Benchmark for RbZnBP2O8 (P-1)

### Volume
| source | value | notes |
|---|---|---|
| experiment | 13.59 Å³/atom | diffraction |
| r²SCAN | 13.6 Å³/atom | calculated |

### Density
| source | value | notes |
|---|---|---|
| experiment | 3.304 g/cm³ | triclinic, calculated from X-ray cell |
| r²SCAN | 3.3 g/cm³ | calculated |